DFT results

| Crystal | Space group | System | Method | Remark | Result | experimental value |
|---|---|---|---|---|---|---|
| Sr2MgMn2Sb2O2 | I4/mmm | - | DFT-r2SCAN | - | formation energy -1.68 eV per atom | - |
| CaBe2As2 | P-3m1 | - | AFQMC on cohesion (against r2SCAN+rVV10) | - | cohesive energy correction ΔE_coh from AFQMC -0.29 eV per atom | - |
| Rb2LiTaO4 | P2/c | - | r2SCAN+rVV10 | - | net magnetization 0.00 μ_B/atom | - |
| KSiN2H | Cmce | - | r2SCAN+rVV10 | - | formation energy -0.87 eV per atom | - |
| BaAgSn | P63/mmc | - | DFT-r2SCAN | - | G-modulus 22 GPa; modulus of elasticity 55 GPa | - |
| LuOs2IrB2 | Cmmm | treated as non-magnetic | DFT-r2SCAN | - | incompressibility 276 GPa | - |
| RuPS | P21/c | - | DFT-r2SCAN | - | decomposition energy ΔE_d (compound minus competing phases) -80 meV atom⁻¹ | - |
| CsFeO2 | Fd-3m | - | r2SCAN+U+rVV10 | - | volumetric mass density 4.77 g/cm³; decomposition energy ΔE_d (compound minus competing phases) 29 meV atom⁻¹ | - |
| CsRbSe | P4/nmm | - | r2SCAN+rVV10 | - | volumetric mass density 3.63 g/cm³; decomposition energy ΔE_d (compound minus competing phases) 34 meV atom⁻¹; E_coh per atom 2.72 eV per atom | - |
| CaNi(CN)2 | P63/mmc | - | r2SCAN+rVV10 | - | calculated band gap E_g 0.00 eV | - |
| Rb2SnBr5Cl | I4mm | - | vdW-DF3-opt2 | - | net magnetization 0.00 μ_B/atom | - |
| UNpB4 | P6/mmm | - | DFT-r2SCAN | the magnetic order is undecided | net magnetization 0.22 μ_B/atom | - |
| Cs2S | Fm-3m | - | r2SCAN+rVV10 | - | volume per atom 43.8 Å3/atom | Cs2S (Pnma): volume 39.93 Å³/atom (diffraction) |
| YNiIr4 | P6/mmm | - | DFT-r2SCAN | - | net magnetization 0.00 μ_B/atom | - |
| NaVO2F2 | P21 | - | DFT-PBE | - | net magnetization 0.00 μ_B/atom | - |
| Pb2SnC12F6 | P1 | - | r2SCAN+rVV10 | - | G-modulus 55 GPa; modulus of elasticity 136 GPa | - |